{"formula": "Ru2 Ta1 Ti1", "sg": "Fm-3m", "xc": "PET-OMAD-S (machine-learned potential)", "cell volume per atom [Å^3/atom]": 15}
{"formula": "C2 Hf1 Si1", "sg": "R3m", "xc": "PBEsol", "remark": "doubtful: the cell is unstable against strain in DFT", "C11 [GPa]": 295.0, "C12 [GPa]": 97.25, "C13 [GPa]": 99.33, "C33 [GPa]": 373.9, "C44 [GPa]": -10.81}
{"formula": "Al3 Bi1 La2 S9", "sg": "Cmmm", "case": "6 GPa", "xc": "PBE", "average DOS within approximately ±0.4 eV of the Fermi level [states/eV per atom]": 0.109}
{"formula": "Ni1 Si4 Ti3", "sg": "Pm", "case": "uniaxially strained by -1.5% along [001]", "xc": "r²SCAN", "average DOS within approximately ±0.2 eV of the Fermi level [states/eV per atom]": 0.467}
{"formula": "Mo2 O11 V2", "sg": "R-3m", "xc": "r2SCAN+D3(BJ)-ATM", "remark": "doubtful: it includes the strain energy of another functional's geometry", "E_f [eV atom⁻¹]": -2.2}
{"formula": "PtIr2Al6", "sg": "Pmmm", "case": "-1% biaxial strain in the (001) plane", "xc": "PBEsol", "cell volume per atom [Å^3/atom]": 17}
{"formula": "Cu1 K1 Mn1 S2", "sg": "I-4m2", "xc": "SCAN", "calculated band gap [eV]": 0.9}
{"formula": "Ga1 O4 Ta1", "sg": "I41/amd", "xc": "PET-OMAD-S (machine-learned potential)", "cell volume per atom [Å^3/atom]": 11}
{"formula": "α-Al2O3", "sg": "R-3c", "xc": "vdW-DF", "total energy with respect to the C2/m structure [meV/atom]": 12.09}
{"formula": "α-quartz SiO2", "sg": "P3221", "xc": "BKS (force field)", "total energy with respect to the P212121 structure [meV/atom]": -56.81}
{"formula": "Mn1 V1", "sg": "P-6m2", "xc": "rVV10", "net magnetization [μB/atom]": 0.7}
{"formula": "GeSnO2", "case": "sheet", "xc": "LDA", "electron affinity χ [eV]": 2.8}
{"formula": "Ba1 Hf3 O9 Sr2", "sg": "Cmmm", "xc": "PBE", "me* [m_0]": 0.48}
{"formula": "Ge", "case": "free-standing 2D crystal", "xc": "PBEsol", "remark": "without LO-TO splitting", "highest Γ-point phonon frequency [cm-1]": 338}
{"formula": "Fe4C", "sg": "Pm-3m", "case": "on the lattice of Fe4N", "xc": "PBEsol", "net magnetization [μB/atom]": 1.6}
{"formula": "N5 Nb2 Ti3", "sg": "R-3m", "case": "under biaxial strain of +1.6% in the (10-10) plane", "xc": "PET-OMAD-S (machine-learned potential)", "cell volume per atom [Å^3/atom]": 10}
{"formula": "Br1 Cd2 Cl3", "sg": "P-6m2", "xc": "PBE", "cell volume per atom [Å^3/atom]": 32}
{"formula": "B2 NiMn", "case": "under biaxial strain of +1% in the (001) plane", "xc": "MEAM (force field)", "lowest zone-center optical phonon frequency (negative if imaginary) [cm-1]": 303.5}
{"formula": "CsCl-type CoSi", "xc": "PBE", "E_f [eV atom⁻¹]": -0.4, "experiment": "CoSi (FeSi type, P213): formation enthalpy -24 kcal/mol"}
{"formula": "As4 S4 Se1 Te1", "sg": "Imm2", "case": "+3% strain along [100], no Poisson relaxation", "xc": "PET-MAD-S 1.6+D3(BJ) (machine-learned potential)", "strain-induced change in total energy [meV/atom]": 4.926, "uniaxial stress (+ tensile, − compressive) [GPa]": 1.778}
{"formula": "ZrPtS4", "sg": "P2/m", "xc": "LDA", "calculated minimum vertical band gap [eV]": 0.699}
{"formula": "B4 Co2 Fe1 Ni1", "sg": "Pm", "xc": "r²SCAN", "remark": "doubtful", "average DOS within approximately ±0.2 eV of the Fermi level [states/eV per atom]": 0.204}
{"formula": "BiIn2GaSe6", "sg": "R3", "xc": "BLYP", "me* [m_0]": 0.25}
{"formula": "S2 W1", "sg": "P63/mmc", "case": "under biaxial strain of +2% in the (0001) plane", "xc": "LDA", "strain-induced change in total energy [meV/atom]": 12.86, "avg. in-plane stress (+ = tension) [GPa]": 5.856}
{"formula": "InCl3", "case": "sheet", "xc": "PBEsol", "average nearest-neighbour interatomic distance [Å]": 2.526, "thickness between the outermost atoms [Å]": 2.897, "lattice parameter a [Å]": 6.421, "average distance from the In site to its 6 nearest neighbors [Å]": 2.526}
{"formula": "Sr1 V2", "sg": "P4332", "xc": "PBE", "remark": "not the ground state", "cell volume per atom [Å^3/atom]": 24}
{"formula": "MgZnSe2", "sg": "R3m", "xc": "PBE0", "calculated minimum vertical band gap [eV]": 3.427}
{"formula": "Ga1 N1", "case": "free-standing 2D crystal", "xc": "PBE", "remark": "without LO-TO splitting", "highest Γ-point phonon frequency [cm-1]": 698}
{"formula": "NaCl-type SnSb", "xc": "r2SCAN+rVV10", "B0 [GPa]": 61}
{"formula": "L12 Ag3In", "case": "under biaxial strain of +1.6% in the (111) plane", "xc": "r2SCAN+D4", "remark": "doubtful", "strain-induced change in total energy [meV/atom]": 2.275}
{"formula": "Ba1 Mg2 Sb2", "sg": "P-3m1", "xc": "MACE-MPA-0 (machine-learned potential)", "E_f [eV atom⁻¹]": -0.8}
{"formula": "B2 AuCd", "sg": "Pm-3m", "xc": "r2SCAN+rVV10", "cell volume per atom [Å^3/atom]": 19, "experiment": "volume 18.30 Å³/atom (diffraction)"}